DFT results

Experiment gives NiSi (Pnma) a volume of 12.10 Å³/atom (diffraction).
Task: estimate the vdW-DF2 result for hexagonal NiSi (nickel monosilicide) (P6₃/mmc, No. 194) (wurtzite starting geometry).
Answer: volume 16.9 Å³/atom

Task: estimate the DFT-PBE result for tetragonal ordered Hf₀.₂₅Zr₀.₅Ti₀.₂₅O₂ (P-4m2, No. 115) (at 4 gigapascals).
Answer: volume 10.9 Å³/atom

Q: What does DFT-PBE give for trigonal Rb₂SnF₆ (rubidium hexafluorostannate(IV)) (P-3m1, No. 164)?
A: The mean electron mass is 0.70 m_e.

Q: What does DFT-PBEsol give for orthorhombic CsGaOSe (Pmm2, No. 25) (at 4 gigapascals)?
A: The longest distance from O to its first shell of neighbours is 1.922 Å and the change in volume is -8.124 %.

Task: estimate the MACE-MPA-0 (machine-learned potential) result for monoclinic YScAlN₃ (Pm, No. 6) (remark: without LO-TO splitting).
Answer: top optical phonon 635 cm-1

Q: What does DFT-PBE give for trigonal In₂GaPSb₂ (P3m1, No. 156) (remark: without LO-TO splitting)?
A: The top optical phonon is 287 cm-1.

Task: estimate the DFT-PBEsol result for rhombohedral SnSi₆Ge₇ (R3, No. 146).
Answer: theoretical smallest direct gap 1.218 eV

In experiments on Sb2S5 (amorphous), the density is 4.12 g/cm³.
Q: What does DFT-PBEsol give for Sb2S5 (C2/m)?
A: The density is 4.198 g/cm³, the mean distance to the nearest neighbour is 2.425 Å, the lattice constant a is 10.90 Å, the lattice constant b is 5.306 Å, the lattice constant c is 6.210 Å and the β of the conventional cell is 117.2 °.